Simulation summary

At the r²SCAN level, Ga₂NiCo₄Cu (space group R3̄m, rhombohedral) shows a net magnetic moment μ of 0.71 μ_B/atom.

According to GGA-PBEsol, ZrAl₄GeO₁₀ (space group Amm2, orthorhombic) has a heat of formation of -2.83 eV atom⁻¹.

At the LDA level, SnNbMo₂S₈ (space group Amm2, orthorhombic) (-0.8% uniaxial strain along [001]) shows a density of electronic states g(E) within roughly 0.4 eV on either side of the Fermi level of 0.464 states/eV per atom.

According to SevenNet-0 (machine-learned potential), Ni₂WSi₂ (space group I4/mmm, tetragonal) has a minimum optical phonon frequency ω_min at the Γ point (imaginary modes negative) of -30.00 cm-1.

According to HISS, Al₃Ni₃Ru₂Si₂ (space group Amm2, orthorhombic) has a calculated band gap of 0.00 eV.

At the LDA level, NbRb₂Br₂I₄ (space group C2/m, monoclinic) (+1.5% uniaxial strain along [100]) shows a calculated band gap of 0.00 eV.

According to r²SCAN, Hf₂Al₂BaO₈ (space group P3̄, trigonal) (on the lattice of BaAl2Ti2O8) has an average distance from each atom to its closest neighbor of 1.826 angstrom and an avg. NN distance at the Hf site (4 neighbors) of 1.927 angstrom.

According to r²SCAN, Sn₂Pb₅S₇ (space group Immm, orthorhombic) (remark: doubtful: the gap is so narrow that the bands may be inverted) has an orientationally averaged effective hole mass (harmonic average) of 0.100 m_e.

At the PET-MAD-S 1.6+D3(BJ) (machine-learned potential) level, InK₃F₆ (space group I4/m, tetragonal) (remark: without LO-TO splitting) shows a highest phonon wavenumber at q = 0 (without LO–TO splitting) of 505 cm-1.

According to SevenNet-0 (machine-learned potential), NiAuIn (space group Imma) (remark: doubtful: it relaxed to a cell whose proportions differ from the given one's by over 8%) has a minimum optical phonon frequency ω_min at the Γ point (imaginary modes negative) of 12.61 cm-1.

In experiments on unstrained MoNiO4 (C2/m), the ordered moment is 1.62 μB (for Ni, 1.5 K, neutron powder diffraction). According to PBEsol+U+SOC, wolframite-type MoNiO₄ (-0.8% uniaxial strain along [010]) has a largest single-site spin moment (m_max) of 1.758 Bohr magnetons and a maximum absolute site-resolved orbital moment m_orb of 0.194 Bohr magnetons.

According to PET-MAD-S 1.6+D3(BJ) (machine-learned potential), pyrochlore Bi2Sn2O7 (space group Fd-3m) (+2% uniaxial strain along [110], other dimensions held) has an E_strained − E_unstrained of 4.352 meV atom⁻¹ and an applied uniaxial stress (σ > 0 for tension) of 5.023 GPa.

According to rev-vdW-DF2, C4H11NO2S (space group Pmn21) (+3.38% shear strain between [100] and [001]) has a calculated band gap of 6.14 eV.

According to vdW-DF-cx, Ag₃SF₂ (space group Immm, orthorhombic) has a V/N of 15.8 Å³/atom.

At the GGA-PBEsol level, ZnCo₃La₄ (space group Pmm2, orthorhombic) (on the lattice of La4Pt3Zn) shows a density of electronic states g(E) within roughly 0.2 eV on either side of the Fermi level of 1.106 states/eV per atom, a spin polarisation of the electronic states near the Fermi level of -6.69 % and a largest single-site spin moment (m_max) of 0.669 Bohr magnetons.

According to PET-MAD-S 1.6 (machine-learned potential), WHf₂Si₂Ge (space group Cmmm, orthorhombic) has a heat of formation of -0.25 eV atom⁻¹.

At the MACE-MPA-0 (machine-learned potential) level, CdZn2STe2 (space group C222) (-2% biaxial strain in the (001) plane) shows an E_strained − E_unstrained of 3.937 meV atom⁻¹ and an average in-plane normal stress (+ tensile, − compressive) of -1.276 GPa.

According to r²SCAN, SrGeS₂ (space group P4/mmm, tetragonal) has a heat of formation of -1.21 eV atom⁻¹.

At the PET-OMat-S (machine-learned potential) level, Al₂TiLa₃O₉ (space group P3̄m1, trigonal) (at 6 GPa) shows a V/N of 11.2 Å³/atom.

According to r²SCAN, WCaO₃ (space group P2₁/c, monoclinic) has a density of electronic states g(E) within roughly 0.4 eV on either side of the Fermi level of 0.255 states/eV per atom.

At the rMS-RPBEl level, PdRu₂CoGe₄ (space group Pm, monoclinic) (remark: doubtful: it includes the strain energy of another functional's geometry) shows a heat of formation of -0.37 eV atom⁻¹.

At the PET-OMat-S (machine-learned potential) level, TaSi5CGe5 (space group P3m1) shows a V/N of 20.1 Å³/atom.

According to r²SCAN, VTiO₄ (space group I4̄m2, tetragonal) (on the lattice of TiNbO4) has a density of electronic states g(E) within roughly 0.2 eV on either side of the Fermi level of 0.619 states/eV per atom, a spin polarisation of the electronic states near the Fermi level of 100 % and a largest single-site spin moment (m_max) of 1.095 Bohr magnetons.

According to r²SCAN, In₄SiS₄ (space group Cc, monoclinic) has a heat of formation of -0.54 eV atom⁻¹.